F₆LiRh (No. 148) was studied in DFT-HSE06, where its computed least direct gap equals 2.02 eV.
Within DFT-PBE, Co2BeAl2 (I4/mmm) is found to have a density of 5.31 g/cm³, an energy above competing phases of 181 meV/atom, a cohesive energy of 4.46 eV/atom and a states at Fermi level of 0.46 per eV per atom.
Br₆CeCs₂Na double perovskite was studied in r²SCAN+rVV10, where its density equals 4.06 g/cm³, its energy above competing phases equals 9 meV/atom and its cohesive energy equals 3.68 eV/atom.
BiKMg (No. 129) was studied in DFT-HSE06, where its computed least direct gap equals 1.05 eV. Measurements on BiKMg (P4/nmm) find a band gap of 0.02 eV (single crystal, 5.2 K, scanning tunnelling spectroscopy).
AgAlO₄Si (No. 166) was studied in r²SCAN+rVV10, where its density equals 3.99 g/cm³, its energy above competing phases equals 100 meV/atom and its cohesive energy equals 5.78 eV/atom.
Within DFT-r2SCAN, RbIO4 (I41/a) is found to have a net moment of 0.0 μB/atom.
Within r²SCAN+D4, AsCl₄H₂P (No. 1) is found to have a density of 2.16 g/cm³ and an energy above competing phases of 104 meV/atom.
Within DFT-r2SCAN, GdSn₂ (No. 63) is found to have a net moment of 0.0 μB/atom.
BaMo2O4 (P21/m) was studied in PET-OMat, harmonic (on a structure that the potential relaxed and DFT didn't), where its lowest optical phonon at Γ (negative if imaginary) by a learned potential equals 40 cm⁻¹, its highest phonon at Γ without the LO shift by a learned potential equals 535 cm⁻¹, its lowest phonon among the waves that double the cell (negative if imaginary) by a learned potential equals -42 cm⁻¹, its most imaginary phonon (negative, or 0 if there is none) by a learned potential equals -42 cm⁻¹ and its top of the phonon spectrum by a learned potential equals 578 cm⁻¹.
GaNiTi (No. 189) was studied in DFT-r2SCAN, where its volume equals 14 Å³/atom. Measurements on it find a volume of 14.08 Å³/atom (diffraction).
Cs₂GaInTe₄ (No. 121) was studied in DFT-r2SCAN, where its volume equals 39 Å³/atom.
ordered HgI₀.₅Br₁.₅ (No. 148) was studied in r²SCAN+rVV10, where its bulk modulus equals 13 GPa.